DFT results

Compound & Symmetry & Case & Theory & Remark & Result & experimental value \\
\hline
TaCoTi & P3m1 & - & MACE-MPA-0 (machine-learned potential) & - & incompressibility 150 GPa & - \\
monoclinic Cd2Si2P3I3 & Cm & at 2 GPa & LDA & - & volume 22.4 Å3/atom & - \\
hexagonal ordered Rb1.5K0.5MnO3 & P63/mcm & - & PBE+U & - & largest atomic spin magnetic moment 3.600 μ_B & - \\
tetragonal La3BiAl2O9 & P4/mmm & - & PBEsol & - & D_calc 7.100 g/cc; average nearest-neighbor distance 2.078 Å; a 4.046 Å; c-axis lattice parameter 11.77 Å; average nearest-neighbor distance at the 6-coordinate Bi site 2.111 Å & - \\
orthorhombic tungsten diphosphide & - & - & PET-MAD-S 1.6 (machine-learned potential) & - & volume 14.8 Å3/atom & volume = 14.64 Å³/atom (diffraction) \\
trigonal ScGe2SbTe5 & P3m1 & - & rev-vdW-DF2 & - & calculated Eg^dir 0.380 eV & - \\
Tl3VSe4 & I-43m & - & r²SCAN0 & - & calculated band-gap energy 3.11 eV & - \\
zinc-blende VN & F-43m & - & PBE & - & density of states within about 0.2 eV of the Fermi energy 1.134 states/eV per atom; average band velocity magnitude at EF 2.340 10⁵ m/s; spin polarization near the Fermi level 64.02 %; largest atomic spin magnetic moment 0.899 μ_B & - \\
rhombohedral ordered In0.5Ga0.5S0.25Se0.75 & R3m & ε_biax = +1.6% in the (0001) plane, all other strains zero & PBE+D3(BJ) & - & calculated Eg^dir 0.223 eV & - \\
platinum ditelluride & - & 2D sheet & AM05 & - & ionisation energy 4.75 eV & - \\
monoclinic Co2PtNiSi4 & Pm & ε_biax = -1.5% in the (001) plane, all other strains zero & PBEsol & - & average nearest-neighbor distance 2.262 Å; shortest Pt–X distance (X in the first shell) 2.358 Å; distance from platinum to the furthest atom in its first coordination sphere 2.788 Å & - \\
tetragonal GeSi11 & P-4m2 & - & PBE & - & calculated Eg^dir 0.659 eV & - \\
Y2TaNbO8 & C2 & - & r2SCAN & - & mh* (harmonic average over directions) 1.829 m_e & - \\
Hf2WN3 & Immm & at 12 GPa & r2SCAN & - & a 3.088 Å; unit cell dimension b 4.403 Å; c-axis lattice parameter 9.413 Å; D_calc 15.12 g/cc; average nearest-neighbor distance 2.177 Å; average nearest-neighbor distance at the 6-coordinate W site 2.229 Å & - \\
Zr2TiGeO8 & Cm & -2.4% biaxial strain in the (010) plane & r2SCAN & - & direction-averaged in-plane stress σip (positive for tension) -8.950 GPa & - \\
tetragonal SrPbSnTiO6 & I-4 & (100)-plane biaxial strain: +1.5% & PBE & doubtful & CBM effective mass 0.59 m_e & - \\
trigonal TiMo3CN3 & P3m1 & - & r2SCAN & - & a 2.880 Å; c-axis lattice parameter 22.46 Å; D_calc 8.021 g/cc; average nearest-neighbor distance 2.149 Å; shortest C–X distance (X in the first shell) 2.144 Å; distance from carbon to the furthest atom in its first coordination sphere 2.192 Å & - \\
orthorhombic Hg2ZnTe3 & Imm2 & - & PET-OMAD-S+D3(BJ) (machine-learned potential) & - & volume 31.0 Å3/atom & - \\
Zr2S3Se & P3m1 & on the lattice of Sn2S3Se & r2SCAN & - & calculated band-gap energy 0.94 eV & - \\
trigonal Cd6S2Se3Te & P31m & - & MACE-MPA-0 (machine-learned potential) & without LO-TO splitting & highest phonon wavenumber at q = 0 (without LO–TO splitting) 249 cm-1 & - \\
tetragonal PbVO4 & I41/amd & - & PET-OMat-S (machine-learned potential) & - & volume 14.7 Å3/atom & - \\
14H-SiC & P3m1 & -0.75% biaxial strain in the (10-10) plane & GFN1-xTB (tight binding) & - & volume 11.2 Å3/atom & unstrained SiC (P3m1): volume = 10.35 Å³/atom (diffraction) \\
PbAl2TiO6 & P4/mmm & at 10 GPa & SevenNet-l3i5 (machine-learned potential) & - & volume 9.7 Å3/atom & - \\
monoclinic ordered W0.5Mo0.5S2 & Pm & (001)-plane biaxial strain: +0.75% & PBE+D3(BJ) & doubtful & CBM effective mass 0.64 m_e & - \\
Na4B2O5 & C2/c & +2% biaxial strain in the (100) plane & PBE & - & energy relative to the unstrained structure 1.768 meV/atom; direction-averaged in-plane stress σip (positive for tension) 1.352 GPa & - \\
monoclinic PdNi3GeSi3 & Pm & - & r²SCAN+rVV10 & - & density of states within about 0.2 eV of the Fermi energy 0.316 states/eV per atom & - \\
cubic Al4P3N & P-43m & - & LDA & - & calculated band-gap energy 0.43 eV & - \\
tetragonal MnNi2Cu2 & I4/mmm & - & PET-OMat-S (machine-learned potential) & - & VRH shear modulus G 60.55 GPa; VRH-averaged elastic modulus E 156.8 GPa; elastic stiffness constant C11 194.2 GPa; elastic stiffness constant C12 48.51 GPa; elastic stiffness constant C13 129.7 GPa; elastic stiffness constant C33 202.7 GPa & - \\
α-vanadia & - & (100)-plane biaxial strain: +1.5% & PBE & - & mh* (harmonic average over directions) 4.375 m_e; energy relative to the unstrained structure 1.526 meV/atom; direction-averaged in-plane stress σip (positive for tension) 1.150 GPa & - \\
B2 AuZn & Pm-3m & - & revPBE & - & density of states within about 0.2 eV of the Fermi energy 0.225 states/eV per atom; average band velocity magnitude at EF 15.63 10⁵ m/s; orientationally averaged unscreened plasma frequency 9.659 eV; orientation-averaged ρλ product 8.201 10⁻¹⁶ Ω m² & - \\
monoclinic Ga7SbAs8 & Pm & - & GFN1-xTB (tight binding) & - & volume 24.7 Å3/atom & - \\
orthorhombic lithium hydrogen sulfide & Pmc21 & under uniaxial strain of -1% in the [010] direction & PBEsol & - & distance from hydrogen to the furthest atom in its first coordination sphere 1.359 Å; mean transverse normal strain 0.181 % & - \\